cubic perovskite cadmium titanate [Pm-3m, #221] by GGA-PBE -> density 5.896 g/cm^3, nearest-neighbor distance averaged over all atoms 2.104 angstrom, lattice constant a 3.885 angstrom, Cd-site bond length averaged over the 12 nearest neighbours 2.747 angstrom [observed: a = 3.75 Å (diffraction); CdTiO3 (orthorhombic, Pnma): density 6.5 g/cm³ (298 K)]
Hf3ZrSe3STe4 [Cm, #8], under uniaxial strain of +1.6% in the [010] direction, other dimensions fixed by LDA -> near-Fermi-level density of states (DOS, window half-width ≈ 0.4 eV) 0.225 states/eV per atom
ZrSi5C3Ge3 [Pm, #6], under 16 GPa pressure by GGA-PBE -> computed band-gap energy 0.00 eV
HfZr2NbSe8 [R3m], at 4 GPa by optB86b-vdW -> near-Fermi-level density of states (DOS, window half-width ≈ 0.4 eV) 0.421 states/eV per atom